Q: What does SevenNet-l3i5 (machine-learned potential) give for rhombohedral MgAl2GeO6 (#146)?
A: The K0 is 196 GPa.

Q: What does HSE06 give for trigonal Al2TaC3 (#164) (+2% biaxial strain parallel to (10-10), zero out-of-plane strain)?
A: The DOS near EF (about ±0.2 eV) is 0.211 states/eV per atom, the strain energy Es is 13.49 meV atom⁻¹ and the half-trace of the in-plane stress tensor (compression negative) is 10.20 GPa.

Q: What does PBEsol give for tetragonal Ba2CaSbBr2Cl (#123)?
A: The cell volume per atom is 38.6 Å^3/atom.

Task: estimate the r2SCAN result for Fe2Co (P-3m1) (+3% biaxial strain in the (0001) plane).
Answer: calculated Eg 0.00 eV

Q: What does PBEsol give for B2 NiAl (Pm-3m) (+1% uniaxial strain along [110])?
A: The frequency of the lowest Γ-point optical mode (negative values denote imaginary frequencies) is 293.7 cm-1.

Task: estimate the HSE06 result for tetragonal TlF (#129).
Answer: calculated Eg 3.60 eV

Q: What does SCAN+rVV10 give for cubic RbKNaBi (#216)?
A: The cell volume per atom is 35.3 Å^3/atom.

Task: estimate the GAM result for Li2LaInO4 (I-42m).
Answer: cell volume per atom 13.5 Å^3/atom

Q: What does LC-ωPBE give for tetragonal ordered Mg0.5Cd0.25Zn0.25Se (#121) (in the unit cell of Mg2CdZnS4)?
A: The calculated Eg is 7.99 eV.

Q: What does LDA give for orthorhombic MgCd5Te6 (#21) (strained +3% in shear between [010] and [001])?
A: The calculated Eg is 0.62 eV.

In experiments on CaTe (Fm-3m), the volume is 31.93 Å³/atom (diffraction).
Task: estimate the PBEsol result for rock-salt CaTe (#225).
Answer: cell volume per atom 31.2 Å^3/atom

Q: What does PET-OMAD-S (machine-learned potential) give for tetragonal Pt2AuCu (#99)?
A: The Hill shear modulus is 55.32 GPa, the E_VRH is 152.3 GPa, the elastic constant C11 is 326.6 GPa, the elastic constant C12 is 137.5 GPa, the elastic constant C13 is 173.5 GPa and the elastic constant C33 is 241.5 GPa.

Q: What does rVV10 give for CaClI (C2/m) (remark: doubtful)?
A: The me* is 0.78 mₑ.

Task: estimate the PET-OMAD-S (machine-learned potential) result for A15 Mo3Ga (Pm-3n) (remark: without LO-TO splitting).
Answer: maximum zone-center phonon frequency (no LO-TO splitting) 265 cm-1

Q: What does PET-OMAD-S (machine-learned potential) give for SrZnCuGe2 (I-4m2)?
A: The heat of formation is -0.42 eV atom⁻¹.

Task: estimate the AM05 result for orthorhombic TaNi2 (#65) (remark: doubtful: it includes the strain energy of another functional's geometry).
Answer: heat of formation -0.16 eV atom⁻¹